trigonal Ge2Mg2SeTe3 (space group P3m1, #156)
functional: DFT (LDA)
remark: doubtful: it includes the strain energy of another functional's geometry
formation energy per atom: -0.3 eV atom⁻¹

hexagonal V2TiSe4Te2 (space group P-6m2, #187)
functional: DFT (LDA)
remark: doubtful: the smearing may have much effect on the result
electronic density of states near the Fermi level (within about 0.2 eV): 0.867 states/eV per atom
spin polarisation near the Fermi level: -21.84 %
maximum spin magnetic moment on a single atom: 0.499 Bohr magnetons

rhombohedral ZnAl4As4S (space group R3m, #160)
functional: DFT (LDA)
remark: doubtful: it includes the strain energy of another functional's geometry
formation energy per atom: -0.6 eV atom⁻¹

orthorhombic ScPtAuCu (space group Pmmm, #47), under biaxial strain of +0.75% in the (001) plane
functional: DFT-HSE06
electronic density of states near the Fermi level (within about 0.2 eV): 0.447 states/eV per atom
average band velocity magnitude at EF: 5.674 10⁵ m/s

orthorhombic MgHfTiO5 (space group Cmc2_1, #36), under biaxial strain of +1.6% in the (001) plane
functional: DFT-HSE06
theoretical minimum direct energy gap: 4.919 eV

hexagonal YAu3B2 (space group P6/mmm, #191)
functional: DFT-r2SCAN
formation energy per atom: 0.1 eV atom⁻¹

orthorhombic ZnHg2S2Se (space group Cmc2_1, #36)
functional: TPSSh
theoretical band gap Eg: 0.9 eV

rhombohedral IrCo2CuAl4 (space group R-3m, #166)
functional: DFT-HSE06
remark: doubtful: the cells may be in different spin or electronic states, so their differences needn't come from the stated change
cell volume per atom: 12 Å³ per atom

tetragonal Mn3Co4Pb (space group P4/mmm, #123)
functional: WC
electronic density of states near the Fermi level (within about 0.2 eV): 0.811 states/eV per atom
spin polarisation near the Fermi level: 74.05 %
maximum spin magnetic moment on a single atom: 3.201 Bohr magnetons

CrHgO2 (space group R-3m), spins up-down-up-down
functional: DFT-PBEsol
mean nearest-neighbour distance: 2.116 angstrom

orthorhombic Fe5PtPdNi (space group Imma, #74)
functional: MACE-MPA-0 (machine-learned potential)
formation energy per atom: 0.0 eV atom⁻¹

YbB12 (space group Fm-3m), on the lattice of PuB12
functional: DFT-PBEsol
minimum optical phonon frequency ω_min at the Γ point (imaginary modes negative): 62.33 1/cm

monoclinic Ta2Se3 (space group P2_1/m, #11), under biaxial strain of -1.5% in the (100) plane
functional: DFT-PBEsol
theoretical band gap Eg: 0.0 eV

tetragonal SrCoSn2Ge (space group I4mm, #107)
functional: optB88-vdW
remark: doubtful: it includes the strain energy of another functional's geometry
formation energy per atom: -0.4 eV atom⁻¹

cubic Fe3Ge (space group Pm-3n, #223)
functional: DFT-r2SCAN
electronic density of states near the Fermi level (within about 0.2 eV): 0.379 states/eV per atom
spin polarisation near the Fermi level: -29.78 %
maximum spin magnetic moment on a single atom: 2.750 Bohr magnetons
experiment: Fe3Ge (Pm-3m): ordered moment 2.2 μB (for Fe, magnetization and Mossbauer spectroscopy)

cubic Cs3SbBr6 (space group Fm-3m, #225)
functional: DFT-HSE06
theoretical band gap Eg: 3.6 eV

tetragonal Pu3Ge (space group P4mm, #99)
functional: DFT-PBEsol
cell volume per atom: 21 Å³ per atom

NaLaTi2O6 (space group R3)
functional: optB88-vdW
remark: doubtful
electron effective mass: 0.85 m_0

trigonal HfNbS4 (space group P-3m1, #164), +0.8% axial strain in the [1-100] direction
functional: r²SCAN+rVV10
average transverse strain: -0.155 %

tetragonal CSe2 (space group P4_2/mnm, #136)
functional: HSE06+D3
cell volume per atom: 36 Å³ per atom

hexagonal Ba5Ga5Sn (space group P-6m2, #187), under biaxial strain of +1.2% in the (0001) plane
functional: r²SCAN+D3(BJ)
electronic density of states near the Fermi level (within about 0.4 eV): 0.354 states/eV per atom
strain-induced change in total energy: 2.103 meV per atom
⟨σ∥⟩ (tension positive): 0.787 GPa

Ti2Mn2VFeAl2 (space group P-4m2)
functional: DFT-PBEsol
remark: doubtful
net magnetic moment μ: 0.1 μB/atom

4H-ZnS (space group P6_3mc, #186)
functional: DFT (LDA)
theoretical minimum direct energy gap: 1.897 eV
experiment: band gap 3.85 eV (4H)

hexagonal Y3Ir2AgIn3 (space group P-62m, #189), under an applied pressure of 4 GPa
functional: EV93
electronic density of states near the Fermi level (within about 0.2 eV): 0.622 states/eV per atom

tetragonal Sr2SnMg2Se5 (space group I4mm, #107)
functional: DFT-r2SCAN
theoretical minimum direct energy gap: 0.892 eV

trigonal Zr3S3Se2Te (space group P3m1, #156), under biaxial strain of -1.6% in the (0001) plane
functional: vdW-DF-C09
electronic density of states near the Fermi level (within about 0.2 eV): 0.208 states/eV per atom

LiIO3 (space group P63), +2% uniaxial strain along [0001]
functional: HSE06@PBE
theoretical band gap Eg: 4.6 eV
experiment: unstrained LiIO3 (P63): band gap 4.37 eV (298 K)

tetragonal YCoC (space group P4_2/mmc, #131)
functional: DFT-HSE06
theoretical band gap Eg: 0.0 eV
experiment: band gap 0 eV (a metal, no gap)

orthorhombic Cs2CaClI3 (space group Immm, #71)
functional: DFT-PBEsol
remark: without LO-TO splitting
maximum zone-center phonon frequency (no LO-TO splitting): 264 1/cm

triclinic Rh4Cu6NiRu (space group P-1, #2)
functional: DFT-HSE06
electronic density of states near the Fermi level (within about 0.4 eV): 0.633 states/eV per atom

Rh3Co4Ni (space group Pm)
functional: SevenNet-l3i5 (machine-learned potential)
minimum optical phonon frequency ω_min at the Γ point (imaginary modes negative): 49.39 1/cm

Rh4Ga3Ge (space group R3)
functional: DFT (LDA)
remark: doubtful: it includes the strain energy of another functional's geometry
formation energy per atom: -0.6 eV atom⁻¹